Simulation summary

PBEsol gives a slab model of the (101) surface of Pt₅Y₄Ca (~10 Å slab cut parallel to {510} of the cubic parent structure, with Ni occupying the outermost Pt sites) a DOS within ~0.2 eV of E_F of 0.607 states/eV per atom. PBEsol predicts that the (110) surface of MgTaIr2 (P4/mmm) (8.5 Å film) has a DOS within ~0.2 eV of E_F of 0.653 states/eV per atom. HSE06 gives the (11-20) face of ZnAu₄LaMg₂ (R-3m) (d_slab = 11.3 Å) (remark: doubtful) a DOS within ~0.2 eV of E_F of 0.480 states/eV per atom. r2SCAN predicts that the (001) face of In₂Se (Cmcm) (d_slab = 9.0 Å) has a DOS within ~0.2 eV of E_F of 0.336 states/eV per atom. r2SCAN predicts that rock-salt NdN has a DOS within ~0.2 eV of E_F of 0.059 states/eV per atom, a degree of spin polarisation around E_F of 99.69 % and a largest single-site spin moment (m_max) of 2.714 μ_B. In experiments on NdN (Fm-3m), the ordered moment is 2.69 μB (for Nd, by neutron diffraction, on a powder). PBEsol gives the (010) face of InTi₃N (C2/m) (d_slab = 8.3 Å) a DOS within ~0.2 eV of E_F of 0.966 states/eV per atom. r2SCAN+rVV10 predicts that the (101) surface of TaCo8 (I4/mmm) (9.6 Å film) has a DOS within ~0.2 eV of E_F of 0.787 states/eV per atom, a degree of spin polarisation around E_F of -66.20 % and a largest single-site spin moment (m_max) of 1.972 μ_B. AM05 predicts that the (100) face of In₂CuAu₆ (P4₂/mnm) (d_slab = 8.8 Å) has a DOS within ~0.2 eV of E_F of 0.348 states/eV per atom.